DFT results

- NaLi3H8N4 [C2]: DFT (PBE) calculated E_gap 2.7 eV
- Ag₂CuIn [P3m1], under 2.5 GPa pressure: PET-OMAD-S (machine-learned potential) cell volume per atom 16 Å^3/atom
- Pb₂TlNbO₆ [Amm2]: DFT (PBEsol) average electron effective mass 0.54 mₑ
- CsRbPdBr5F [Imm2]: rev-vdW-DF2 average electron effective mass 0.59 mₑ
- HfTaSi [Ima2]: PET-OMAD-S (machine-learned potential) softest optical mode frequency at q = 0 (negative if unstable) 101.2 cm-1
- RePdAgIn [F-43m]: MACE-MPA-0 (machine-learned potential) cell volume per atom 17 Å^3/atom
- ordered MgS₀.₅Se₀.₅ [P3m1], +1% strain applied along the [0001] axis: DFT (PBEsol) E_strained − E_unstrained 0.363 meV atom⁻¹, tension-positive uniaxial stress 0.502 GPa
- ordered Ge₀.₁₂₅Si₀.₈₇₅ [R3m]: HSE06 hybrid DFT calculated E_gap 1.1 eV
- HfTa₃Si₄ [Pmm2]: PET-OMat-S (machine-learned potential) GH 56.54 GPa, E_Hill 151.6 GPa
- Ti₃WGe₈ [Amm2]: DFT (PBE) (remark: doubtful: it includes the strain energy of another functional's geometry) E_f -0.1 eV/atom
- rock-salt cesium fluoride, under biaxial strain of +3% in the (001) plane: r2SCAN meta-GGA (remark: without LO-TO splitting) highest optical phonon frequency at Γ 145 cm-1; vs experimental value: CsF (Fm-3m): highest zone-centre phonon = 127 cm⁻¹ (film, far-infrared transmission)
- γ-copper(I) iodide, under biaxial strain of -2.25% in the (111) plane: DFT (PBEsol) (remark: doubtful) relative permittivity εr (electronic contribution, averaged over directions) 6.739, polarization-averaged long-wavelength refractive index 2.596; vs experimental value: unstrained CuI (F-43m): refractive index = 2.32 (at 632 nm); unstrained CuI (zincblende, F-43m): electronic permittivity = 5.5